With r2SCAN+SOC, we obtain for TiRuAl4 [No. 65] a density of states within about 0.2 eV of the Fermi level of 0.356 states/eV per atom.
Calculations on Hf3Ge3N8 [No. 166] with DFT (PBEsol) yield an elastic constant C44 of 97.23 GPa, a highest zone-centre vibration of the computed cell of 781.4 cm⁻¹, a Poisson's ratio (Hill average) of 0.271, a longitudinal speed of sound in a polycrystal of 6.449 km/s, a transverse speed of sound in a polycrystal of 3.618 km/s and an elastic Debye temperature of 528.6 K.
Calculations on Mg4IrMn [I422] with SevenNet-0 (machine-learned potential) yield a highest zone-centre vibration of the computed cell of 246.2 cm⁻¹.
With HSE06+D3(BJ), we obtain for Ga2S5 [No. 12] a volume of 20 Å³/atom.
With N12, we obtain for NH4At [No. 44] (+2% biaxial strain in the (001) plane, other dimensions held) a lowest optical phonon at the zone centre (negative if imaginary) of 44.19 cm⁻¹, a mean electronic relative permittivity of 2.937 and a long-wavelength refractive index (mean over directions) of 1.714.
With DFT (PBEsol), we obtain for Cu2GeS3 [Cmc21] an elastic Debye temperature of 359.6 K. In experiments on Cu2GeS3 (Cc), the Debye temperature is 254 K (300 K).
Calculations on TaP4 [No. 15] with DFT (PBEsol) yield a phonon-limited resistivity at 300 K of 25 μΩ cm.
With r2SCAN meta-GGA, we obtain for TaMnCrS6 [No. 8] a largest spin moment on one atom of 3.160 μB.
With WC, we obtain for LaAuSi [No. 119] a density of states within about 0.2 eV of the Fermi level of 0.687 states/eV per atom.
With HSE06 hybrid DFT, we obtain for PbSi3C3Sn [Pm] (on the lattice of GeSi3C3Sn) a computed band gap of 0.0 eV.
Calculations on ordered Ta0.5Nb1.5Au [No. 38] with PET-OMAD-S (machine-learned potential) (remark: without LO-TO splitting) yield a top optical phonon of 218 cm-1.
Calculations on KIrS2 [No. 156] with RPA@r2SCAN yield an energy of formation of -0.8 eV/atom.
Calculations on Al2SSe2 [No. 9] with DFT (PBEsol) (remark: doubtful: two programs disagree under PBEsol) yield a volume of 24 Å³/atom.
Calculations on CsSrScI6 [No. 149] with PET-OMAD-S (machine-learned potential) yield a volume of 50 Å³/atom.
With DFT (PBEsol), we obtain for W3Cu [No. 71] an electron-phonon coupling constant λ of 0.619 and an electrons' mean free path at 300 K of 4.256 nm.
Calculations on AgTeF6 [No. 225] with HSE06 hybrid DFT (remark: without LO-TO splitting) yield a top optical phonon of 494 cm-1.
With DFT (PBEsol), we obtain for La2Ag6AlGa3 [No. 187] a density of states within about 0.4 eV of the Fermi level of 0.582 states/eV per atom, a shear modulus (Hill average) of 29.95 GPa, a Young's modulus (Hill average) of 80.90 GPa, an elastic constant C11 of 116.7 GPa, an elastic constant C12 of 71.67 GPa and an elastic constant C13 of 74.26 GPa.
Calculations on La2FeSn [No. 160] with DFT (PBEsol) (remark: not the ground state) yield a volume of 24 Å³/atom.
Calculations on Sr2TaNbO7 [No. 8] with DFT (PBEsol) yield a transverse speed of sound in a polycrystal of 2.260 km/s and an elastic Debye temperature of 291.8 K.
With PET-OMat-S (machine-learned potential), we obtain for PdCu7 [Fm-3m] a shear modulus (Hill average) of 49.70 GPa, a Young's modulus (Hill average) of 133.4 GPa, an elastic constant C11 of 177.9 GPa, an elastic constant C12 of 123.1 GPa, an elastic constant C44 of 74.00 GPa and a Poisson's ratio (Hill average) of 0.343.
With r2SCAN+D4, we obtain for BaCdCO3F2 [No. 176] (on the lattice of BaZnCO3F2) a lowest optical phonon at the zone centre (negative if imaginary) of 72.40 cm⁻¹, a mean electronic relative permittivity of 2.959, a long-wavelength refractive index (mean over directions) of 1.720 and a birefringence (extraordinary less ordinary index) of -0.105.
Calculations on Mg2YIn5O2 [I4/mmm] with HSE06 hybrid DFT (remark: doubtful: the cell and its end members may not have kept one structure) yield an energy of mixing from MgY3O and MgIn3O in the Pm-3m structure of -162.1 meV/atom.
With HSE03, we obtain for La3GaC [No. 221] a volume of 28 Å³/atom.
With DFT (PBEsol), we obtain for CaZn2Si [No. 166] a resistivity times mean free path, ρλ (mean over directions) of 12.11 10⁻¹⁶ Ω m², a resistivity times mean free path, ρλ (in the basal plane) of 11.17 10⁻¹⁶ Ω m², a resistivity times mean free path, ρλ (along c) of 14.56 10⁻¹⁶ Ω m², a Poisson's ratio (Hill average) of 0.288, a longitudinal speed of sound in a polycrystal of 4.648 km/s and a transverse speed of sound in a polycrystal of 2.534 km/s.
Calculations on Ta2MoWC2 [No. 156] with MS-B86bl yield a volume of 13 Å³/atom.
With r2SCAN+rVV10, we obtain for Ca2SnGeCl8 [P-1] an energy of formation of -1.9 eV/atom.
With r2SCAN meta-GGA, we obtain for VMo [No. 35] a phonon-limited resistivity at 300 K of 10 μΩ cm.
Calculations on RuPd2NiGe2 [No. 115] (+1.5% uniaxial strain along [001], other dimensions held) with DFT (PBEsol) (remark: without LO-TO splitting) yield a top optical phonon of 275 cm-1.
With DFT (PBEsol), we obtain for W2N [No. 166] (at 8 GPa) a density of states within about 0.2 eV of the Fermi level of 0.536 states/eV per atom and a mean Fermi velocity of 4.166 10⁵ m/s.
With MS0, we obtain for FeF4 [Cmmm] (-0.75% uniaxial strain along [100]) (remark: not the ground state) a largest spin moment on one atom of 3.292 μB.
Calculations on MgS [No. 160] with DFT-LDA yield a volume of 22 Å³/atom. Experiment gives MgS (Fm-3m) a volume of 17.61 Å³/atom (diffraction).
With r2SCAN meta-GGA, we obtain for KCaBiI6 [No. 149] (+1.6% biaxial strain in the (0001) plane, other dimensions held) an energy relative to the unstrained cell of 2.367 meV/atom and a mean in-plane stress, positive in tension of 0.488 GPa.